formula & symmetry & theory & atomic volume [Å³/atom] & expt. \\
\hline
hexagonal LiNa2Sb & P63/mmc, no. 194 & DFT-PBE & 26.1 & - \\
tetragonal ZnMn2H & I-4m2, no. 119 & DFT (r2SCAN) & 11.4 & - \\
K2SnS3 & Cmc21 & r2SCAN+rVV10 & 28.8 & - \\
hexagonal W2Se3S & P-6m2, no. 187 & r2SCAN+D4 & 20.1 & - \\
monoclinic AlSeBr & P21/c, no. 14 & r2SCAN+rVV10 & 27.7 & - \\
orthorhombic HfBa2Te2Se2 & Pbam, no. 55 & r2SCAN+rVV10 & 34.0 & - \\
rhombohedral SnPo & R-3m, no. 166 & r2SCAN+rVV10 & 35.6 & - \\
rhombohedral Rb2MgC2O6 & R-3m, no. 166 & DFT (r2SCAN) & 13.1 & - \\
monoclinic Al2Zn2SbN5 & C2, no. 5 & DFT (r2SCAN) & 11.8 & - \\
trigonal Ag2ThP2 & P-3m1, no. 164 & DFT (r2SCAN) & 21.1 & - \\
tetragonal ZnLi2O2 & P42/nmc, no. 137 & hybrid DFT (HSE06) & 9.6 & - \\
tetragonal CaCs2Cl4 & I4/mmm, no. 139 & r2SCAN+rVV10 & 34.8 & - \\
alpha-Na2B4O7 & - & r2SCAN+rVV10 & 10.9 & volume 11.34 Å³/atom (298 K, diffraction) \\
cubic K2CsP & Fm-3m, no. 225 & r2SCAN+rVV10 & 32.5 & - \\
tetragonal Pd2NbTa2 & I4/mmm, no. 139 & DFT (r2SCAN) & 16.7 & - \\
rhombohedral Sb2TeI & R-3m, no. 166 & rev-vdW-DF2 & 35.1 & - \\